First-principles data

SevenNet-l3i5 (machine-learned potential) gives TiMoC (#160) a lowest ω_opt(Γ) (< 0 if imaginary) of 206.4 1/cm. LAK predicts that zinc telluride (under biaxial strain of +0.5% in the (001) plane) has a calculated bandgap of 1.73 eV. Experiment gives unstrained ZnTe (F-43m) a band gap of 2.39 eV (2 K).